Calculated properties

Zn2Ca3P4 (C2/m) was studied in MACE-MPA-0 (machine-learned potential), where its volume equals 20.7 Å³/atom.
Within r2SCAN, HfTi3N4 (Pmm2) is found to have a phonon-limited resistivity at 300 K of 26.3 μΩ cm.
Ga4NAs2Sb (I-4) was studied in M05-2X (remark: doubtful), where its computed band gap equals 2.70 eV.
Hg3NCl3 (Pm) was studied in r2SCAN, where its hole mass (harmonic mean over directions) equals 1.153 m_e.
Within PBEsol, Cd4BeS5 (I-4m2) is found to have a lowest optical phonon at the zone centre (negative if imaginary) of 40.66 cm⁻¹.
Within HSE06, ZnMgGe2As4 (I-4) is found to have a volume of 23.7 Å³/atom.
CoLaSb2 (P4/nmm) was studied in PBEsol+DMFT, where its largest lasting moment of a d shell in the paramagnet equals 0.685 μB, its largest instantaneous moment of a d shell equals 1.509 μB and its mass enhancement of the quasiparticles equals 2.172.
PbCdGeO4 (Pmc21) ((100) biaxial strain, ε = -0.8%) was studied in HSEsol+SOC (remark: doubtful), where its computed band gap equals 0.41 eV.
Within MACE-MPA-0 (machine-learned potential), CoGa2 (P4/mmm) is found to have a bulk modulus of 125 GPa.
Sr2SbCl (R-3m) was studied in BEEF-vdW, where its elastic constant C13 equals 13.81 GPa, its elastic constant C33 equals 25.49 GPa, its elastic constant C44 equals 12.15 GPa, its Poisson's ratio (Hill average) equals 0.277, its longitudinal speed of sound in a polycrystal equals 3.127 km/s and its transverse speed of sound in a polycrystal equals 1.736 km/s.
Within PBEsol, barium bromoiodide (Pnma) is found to have a volume of 35.7 Å³/atom.
Cr2AgScO8 (I-4m2) was studied in M06, where its computed smallest direct gap equals 2.894 eV.
Within HSE06, PdAu2Zn2 (R-3m) (at 1.5 GPa) is found to have a density of states within about 0.2 eV of the Fermi level of 0.186 states/eV per atom.
TiSiP2 (Pm) was studied in r2SCAN, where its volume equals 15.1 Å³/atom.
Si3C (P-3m1) was studied in HSE06, where its density of states within about 0.2 eV of the Fermi level equals 0.123 states/eV per atom.
Sc4C2SbTe (P-6m2) was studied in r2SCAN, where its formation energy equals -0.98 eV/atom.
ZrTiPd (P4/nmm) (-1.6% biaxial strain in the (001) plane) was studied in rSCAN, where its density of states within about 0.2 eV of the Fermi level equals 0.907 states/eV per atom.
CuInGa4Se8 (P-42m) was studied in r2SCAN, where its volume equals 24.7 Å³/atom.
IrRh2Sb (I4/mmm) was studied in RPA@PBEsol (remark: doubtful: it includes the strain energy of another functional's geometry), where its formation energy equals -0.08 eV/atom.
Within r2SCAN, magnesium metastannate (P21/m) is found to have a volume of 13.1 Å³/atom.
Within r2SCAN, HfZr7Si4 (Amm2) is found to have a formation energy of -0.83 eV/atom.
magnesium metasilicate post-perovskite (-1% uniaxial deformation along [010]) was studied in r2SCAN, where its volume equals 8.1 Å³/atom. Experiment gives unstrained MgSiO3 (Pbca) a volume of 10.40 Å³/atom (diffraction).
Within MACE-MPA-0+D3(BJ) (machine-learned potential), Mg2AsPS6 (R3) is found to have an elastic constant C44 of 6.98 GPa and a Poisson's ratio (Hill average) of 0.256.
Within LDA, Sc2SSe2 (Immm) is found to have a bulk modulus of 60 GPa.